Computed values

* α-Si3N4 (P31c): TPSS calculated smallest direct gap 4.891 eV; vs observed: optical gap = 5.6 eV (powder, diffuse reflectance edge)
* SnGe2SiO8 (P-1), +2% biaxial strain in the (001) plane, other dimensions held: r²SCAN+rVV10 calculated smallest direct gap 2.089 eV
* A-type Y₂O₃, under biaxial strain of +1% in the (112̄0) plane: PBE0@PBE calculated smallest direct gap 6.985 eV; vs observed: unstrained Y2O3 (Ia-3): band gap = 5.6 eV (approximate)
* TiO₂ (P4₂/nmc): LDA calculated smallest direct gap 2.436 eV; vs observed: TiO2 (anatase, I41/amd): smallest direct gap = 3.98 eV (experiment quoted from earlier work)
* CdZn2SSe2 (Cm), +1% uniaxial strain along [100]: mBJ calculated smallest direct gap 2.364 eV
* tetragonal PbTiO₃: GW (G₀W₀@PBE) calculated smallest direct gap 4.135 eV
* Sn₂ZnF₆ (Immm): HSE06@PBE calculated smallest direct gap 4.545 eV
* SiO2 (Cc), -2.4% uniaxial strain along [010]: r²SCAN calculated smallest direct gap 6.397 eV; vs observed: unstrained SiO2 (P42/mnm): optical gap = 8.75 eV (single crystal, 290 K, optical absorption threshold)